Computed values

spinel V<sub>2</sub>AlO<sub>4</sub> (Fd-3m), started as Fd-3m; MACE-MPA-0 (machine-learned potential); volume: 10.7 Å^3/atom; vs measured: volume = 9.82 Å³/atom (diffraction)
rock-salt CdTe (Fm-3m); PET-MAD-S 1.6 (machine-learned potential); volume: 28.2 Å^3/atom; vs measured: CdTe (F-43m): volume = 34.01 Å³/atom (diffraction)
FeTe (Cmcm); PBEsol; volume: 16.7 Å^3/atom; vs measured: FeTe (P63/mmc): volume = 17.67 Å³/atom (diffraction)
trigonal SnGa<sub>2</sub>CdO<sub>6</sub> (P-3m1), -1% biaxial strain in the (0001) plane; PBE+D3(BJ); volume: 12.5 Å^3/atom
monoclinic GaAlCs<sub>2</sub>S<sub>4</sub> (C2); rev-vdW-DF2; volume: 30.8 Å^3/atom
hexagonal Pd<sub>6</sub>GeSi<sub>2</sub> (P-6), -0.75% uniaxial strain along [0001]; PBE; volume: 14.8 Å^3/atom
TiS2 (P-3m1); PBE+D3(BJ); volume: 17.9 Å^3/atom; vs measured: volume = 18.96 Å³/atom (diffraction)
tetragonal AlCo<sub>2</sub>Ti (P4/mmm); MACE-MPA-0 (machine-learned potential); volume: 12.5 Å^3/atom